Simulation summary

Ni3As2O8 (Cmce), temperature: 300, grain: 50 by PBEsol (remark: without scattering by spins) → lattice thermal conductivity in its best direction at 300 K by the Boltzmann equation in PBEsol 15.59 W/(m K), mean lattice thermal conductivity with one isotope of each element at 300 K by the Boltzmann equation in PBEsol 13.93 W/(m K), lattice thermal conductivity along a at 300 K by the Boltzmann equation in PBEsol 14.25 W/(m K), lattice thermal conductivity along b at 300 K by the Boltzmann equation in PBEsol 11.62 W/(m K), lattice thermal conductivity along c at 300 K by the Boltzmann equation in PBEsol 15.59 W/(m K)
AlGaAg2S4 (I-4), temperature: 300 by PBEsol → lattice thermal conductivity in its best direction at 300 K by the Boltzmann equation in PBEsol 1.13 W/(m K), mean lattice thermal conductivity with one isotope of each element at 300 K by the Boltzmann equation in PBEsol 1.05 W/(m K), share of the heat-carrying phonons' scattering that is by four-phonon collisions at 300 K by the Boltzmann equation in PBEsol 32.8 %, free path beyond which half of the heat is carried at 300 K by the Boltzmann equation in PBEsol 18.4 nm, lattice thermal conductivity along a at 300 K by the Boltzmann equation in PBEsol 1.13 W/(m K), lattice thermal conductivity along b at 300 K by the Boltzmann equation in PBEsol 1.13 W/(m K)
double perovskite ScCa2SbO6, temperature: 300 by PBEsol → lattice thermal conductivity in its best direction at 300 K by the Boltzmann equation in PBEsol 6.35 W/(m K), mean lattice thermal conductivity with one isotope of each element at 300 K by the Boltzmann equation in PBEsol 6.02 W/(m K), share of the heat-carrying phonons' scattering that is by four-phonon collisions at 300 K by the Boltzmann equation in PBEsol 10.3 %, free path beyond which half of the heat is carried at 300 K by the Boltzmann equation in PBEsol 40.6 nm, lattice thermal conductivity along a at 300 K by the Boltzmann equation in PBEsol 5.83 W/(m K), lattice thermal conductivity along b at 300 K by the Boltzmann equation in PBEsol 5.82 W/(m K)
beta-NaFeO2-type MgSiN2, temperature: 300, grain: 1000 by PBEsol → lattice thermal conductivity in its best direction at 300 K by the Boltzmann equation in PBEsol 55.16 W/(m K), mean lattice thermal conductivity with one isotope of each element at 300 K by the Boltzmann equation in PBEsol 54.84 W/(m K), share of the heat-carrying phonons' scattering that is by four-phonon collisions at 300 K by the Boltzmann equation in PBEsol 2.3 %, free path beyond which half of the heat is carried at 300 K by the Boltzmann equation in PBEsol 194.9 nm, lattice thermal conductivity along a at 300 K by the Boltzmann equation in PBEsol 47.96 W/(m K), lattice thermal conductivity along b at 300 K by the Boltzmann equation in PBEsol 55.16 W/(m K); vs measured: thermal conductivity 23 W/(m K) (polycrystal, 300 K)